Simulation summary

| Compound | Symmetry | System | Theory | Mean atomic volume [Å^3/atom] | lab value |
|---|---|---|---|---|---|
| Cd2Be2S3Se | R3m | -1% uniaxial strain along [1-100] | DFT (PBEsol) | 19.8 | - |
| W2N | P63/mmc | +1.5% biaxial strain in the (10-10) plane | r²SCAN+SOC | 12.3 | - |
| SnAuCu | R3̄m, #166 | - | GAM | 21.2 | - |
| TaZrBa₂O₆ | Fm3̄m, #225 | - | r²SCAN+rVV10 | 14.2 | - |
| Ba2Ga4Te3Se5 | Pm | - | hybrid DFT (HSE06) | 32.0 | - |
| TiMoSiGe₃ | C2, #5 | -0.75% biaxial strain in the (010) plane | DFT (r2SCAN) | 14.9 | - |
| In₂BaTe₂Se₂ | C2, #5 | - | MACE-MPA-0 (machine-learned potential) | 36.4 | - |
| ZnMg₅O₆ | P6̄m2, #187 | - | LDA+U | 10.7 | - |
| CaLaTi2O6 | R32 | - | DFT (r2SCAN) | 11.8 | - |
| CeCuOS | P4/nmm | - | hybrid DFT (HSE06) | 16.6 | volume 16.06 Å³/atom (diffraction) |
| InZn₃Zr₂ | Pmm2, #25 | - | DFT (r2SCAN) | 18.3 | - |
| Ga2Al2PBi3 | Amm2 | - | r²SCAN+D4 | 28.5 | - |